Computed values

In experiments on the (110) surface of GaSb (F-43m), the ionisation energy is 4.91 eV ((110) face). HSE06@PBE predicts that a (110) slab of zinc-blende GaSb (space group F-43m) (17.3 Å thick layer) has a VBM depth below vacuum of 4.71 eV.
DFT (PBEsol) gives siderite (FeCO3) (space group R-3c) a total magnetic moment per atom of 0.80 Bohr magnetons per atom.
DFT (PBEsol) gives the neutral point defect Ir(Sc) in LaScIr₄ (space group F-43m) (24-atom supercell) a mean radial displacement of the defect's first coordination shell (positive outward) of -0.013 Å and a maximum host-atom displacement of 0.214 Å.
PBE+D3(BJ) predicts that the neutral point defect V(Si) (site 3 of 3) in ordered Ge₁.₅Si₁.₅N₄ (space group Pm) (28-atom cell, chemical potentials of the pure elements) (remark: doubtful: it includes the strain energy of another functional's geometry) has an energy of formation of 11.13 eV.
DFT (PBEsol) gives Bi substituting for Sn in TiSn3S8 (space group R-3m) (1 in 6) (remark: doubtful) a net μ_spin per cell of 0.366 μ_B and a largest on-site spin moment of 0.036 μ_B.
DFT (PBEsol) predicts that In₂NP (space group R3m) (remark: doubtful) has a mean density of states in a window of roughly ±0.4 eV centred on E_F of 0.110 states/eV per atom.
rVV10 gives the point defect Sb(Si) in SiO₂ (space group P6₃22) (doped with 8.33% antimony) a net μ_spin per cell of 1 μ_B and a largest on-site spin moment of 0.232 μ_B.
DFT-LDA predicts that Pt₂CuAl (space group P4/mmm) has a length of lattice vector a of 3.925 Å and a cell parameter along the c axis of 3.474 Å.